Simulation summary

With PW91, we obtain for rocksalt CHf (+1% biaxial strain in the (001) plane) a cell volume per atom of 13 Å³/atom. Calculations on cubic CaFeO₃ with DFT (PBEsol) yield a formation energy per atom of -2.1 eV atom⁻¹. With r2SCAN meta-GGA, we obtain for Ca₃GeS (space group Imma, no. 74) (-4.5% uniaxial strain along [010]) a cell volume per atom of 28 Å³/atom. Calculations on cubic Cs₃Sb (+2.4% uniaxial strain along [110]) with DFT (PBEsol) yield a density of 4.631 g/cm^3, a nearest-neighbor distance averaged over all atoms of 3.911 angstrom, a shortest Sb–neighbor distance in the first coordination shell of 3.910 angstrom, a largest Sb–ligand distance in the first coordination shell of 3.949 angstrom and a mean ε_trans of -0.712 %. Experiment gives unstrained Cs3Sb (cubic, Fm-3m) a density of 4.4 g/cm³. With HSE06@PBE, we obtain for ClO₂Ta (space group P4₂/mmc, no. 131) (at 4.5 GPa) a calculated minimum direct band gap of 2.316 eV. With MACE-MPA-0 (machine-learned potential), we obtain for CaCdPb (space group P-62m, no. 189) (+1% uniaxial strain along [1-100]) an E(ε) − E(0) of 0.292 meV/atom and a σ_uniaxial (tensile > 0) of 0.330 GPa. Calculations on AgTi (space group Pm-3m, no. 221) with PW91 yield a net magnetization of 0.5 Bohr magnetons per atom. With DFT (PBEsol), we obtain for ZrHfSe4 (space group P-4m2) a density of 7.025 g/cm^3, a nearest-neighbor distance averaged over all atoms of 2.661 angstrom, a unit cell dimension a of 4.572 angstrom, a cell length c of 6.622 angstrom and an average distance from the Hf site to its 4 nearest neighbors of 2.657 angstrom. Calculations on tetragonal perovskite BaO₃Ti (-2% uniaxial strain along [001]) with rigid-ion Morse (force field) (remark: doubtful) yield a cell volume per atom of 13 Å³/atom. Measurements on unstrained BaO3Ti (P4mm) find a volume of 12.86 Å³/atom (diffraction). With DFT (PBE), we obtain for SnSi7 (space group Pmm2) a cell volume per atom of 22 Å³/atom. Calculations on FeS₄Ta (space group P-6m2, no. 187) with DFT-LDA yield a calculated bandgap of 0.0 eV. With rev-vdW-DF2, we obtain for As₂Ge₂Te₅ (space group P-3m1, no. 164) (-0.75% uniaxial strain along [11-20]) a cell volume per atom of 28 Å³/atom. With SevenNet-0 (machine-learned potential), we obtain for BaSrZr2O6 (space group Amm2) (remark: without LO-TO splitting) an ω_max(Γ) of 737 cm⁻¹. With PET-OMAD-S (machine-learned potential), we obtain for CN₂NbTi₂ (space group Amm2, no. 38) (+0.5% biaxial strain in the (100) plane) an E(ε) − E(0) of 0.984 meV/atom and an average in-plane normal stress (+ tensile, − compressive) of 3.067 GPa. With PBE+U, we obtain for Ni₂O₈PbV₂ (space group R-3, no. 148) a cell volume per atom of 13 Å³/atom. Calculations on TiPtRu2Si4 (space group Pm) (at 10 GPa) with DFT-LDA yield a density of states within about 0.2 eV of the Fermi energy of 0.312 states/eV per atom. With DFT (PBEsol), we obtain for CNNbTa (space group P3m1, no. 156) a density of states within about 0.2 eV of the Fermi energy of 0.502 states/eV per atom and a Fermi velocity averaged over the Fermi surface of 3.770 10⁵ m/s. Calculations on AlGa₂N₄Sc (space group R3m, no. 160) (+0.8% biaxial strain in the (0001) plane) with DFT (PBE) yield a frequency of the lowest Γ-point optical mode (negative values denote imaginary frequencies) of 106.2 cm⁻¹, an average high-frequency dielectric constant of 8.374, a directionally averaged long-wavelength refractive index of 2.894 and an optical anisotropy Δn (n_e − n_o) of -0.060. With DFT (PBEsol), we obtain for rocksalt TeZn (space group Fm-3m, no. 225) a bulk modulus B of 64 GPa. In the lab, TeZn (F-43m) shows a bulk modulus of 50.9 GPa. With r2SCAN+D4, we obtain for In₂SSe (space group P-6m2, no. 187) (+2% biaxial strain in the (0001) plane) a calculated minimum direct band gap of 0.595 eV. With AM05, we obtain for Ag₃AuGaIn₃ (space group Amm2, no. 38) a density of states within about 0.2 eV of the Fermi energy of 0.301 states/eV per atom. Calculations on Ba4InNbO8 (space group C2/m) (at 12 GPa) with DFT (PBE) yield a cell volume per atom of 15 Å³/atom. With r2SCAN meta-GGA, we obtain for FeGa₃ (space group P4₂/mnm, no. 136) (-1.2% biaxial strain in the (001) plane) a unit cell dimension a of 6.112 angstrom, a cell length c of 6.566 angstrom, a density of 7.177 g/cm^3, a nearest-neighbor distance averaged over all atoms of 2.337 angstrom, a shortest Fe–neighbor distance in the first coordination shell of 2.306 angstrom and a largest Fe–ligand distance in the first coordination shell of 2.712 angstrom. In experiments on unstrained FeGa3 (P42/mnm), a = 6.266, c = 6.559 Å (Guinier X-ray powder diffraction). Calculations on GePdPt₃Si₃ (space group Pm, no. 6) (+2% uniaxial strain along [010]) with r2SCAN meta-GGA yield a calculated bandgap of 0.0 eV.